Calculated properties

formula; symmetry; system; method; remark; largest spin moment on one atom [μB]; observed
monoclinic CuGeO3; P2_1/c; -; r²SCAN; -; 0.698; -
(010)-oriented monoclinic MnLiF4 surface; P2_1/c; 4.6 Å slab; r²SCAN+rVV10; -; 3.354; -
(100)-oriented orthorhombic MoYO3 surface; Pnma; 8.8 Å slab; HSE06; not the ground state; 1.899; -
(001)-oriented orthorhombic AlVF5 surface; Immm; 3.8 Å slab; PBEsol+U; -; 2.927; -
hexagonal VSe2; P-6m2; -; HISS; -; 1.362; -
VO2; P-1; (100) surface, 9.2 Å film; HSEsol; -; 1.441; -
monoclinic VTa2O6; C2/m; -; HSE06; -; 2.442; -
rhombohedral RuLi2Br6; R-3; -; HSE06; -; 1.449; -
NiIn2GeO6; R3; -; LDA; -; 1.520; -
Fe3Nb3SO11; P1; middle pair; r²SCAN; not the ground state; 4.113; -
Ba2TiSe4; -; (100) film, about 7 Å thick (on the ordered crystal's own axes), with Te for the outermost Se; r²SCAN; doubtful: the smearing may have much effect on the result; 0.280; -
tetragonal CrBaS2; P4/nmm; -; HSE06; -; 3.410; -
(010)-oriented orthorhombic Nd2LiO3H surface; Immm; 5.5 Å slab; HSE06; -; 2.847; -
CaRuO3; Pnma; (001) surface, 5.3 Å film; r²SCAN+rVV10; doubtful: the result may have an error that comes from the set-up or the analysis; 1.134; -
tavorite-type CoLiSO4F; -; -; PBEsol; -; 2.583; -
(10-11)-oriented trigonal Mn2SrF6 surface; P-31m; 10.5 Å slab; optB88-vdW; -; 4.614; -
trigonal ReLi2Br6; P-31m; freestanding sheet, 2L; PBEsol; not the ground state; 2.538; -
TaNbVO6; Cm; -; AK13; -; 2.755; -
monoclinic MnPbBr4; P2/m; freestanding sheet, 1-layer; r²SCAN+rVV10; -; 4.622; -
cubic PbFe3Ba4O12; Im-3m; -; HSE06; -; 3.688; -
cubic CdCsCl3; Pm-3m; neutral V_Cs defect, 40-atom host supercell; r²SCAN; -; 0.034; -
triclinic ThCs2H2S4; P-1; Br_S defect (next to 2 Th), sublattice concentration 1/16; MS1; -; 0.204; -
cubic perovskite URbO3; -; -; PBE0; -; 1.070; ordered moment 0.2 μB (for U, low-temperature neutron powder diffraction)
monoclinic MnMg2Se3; Cm; -; rMS-RPBEl; not the ground state; 4.420; -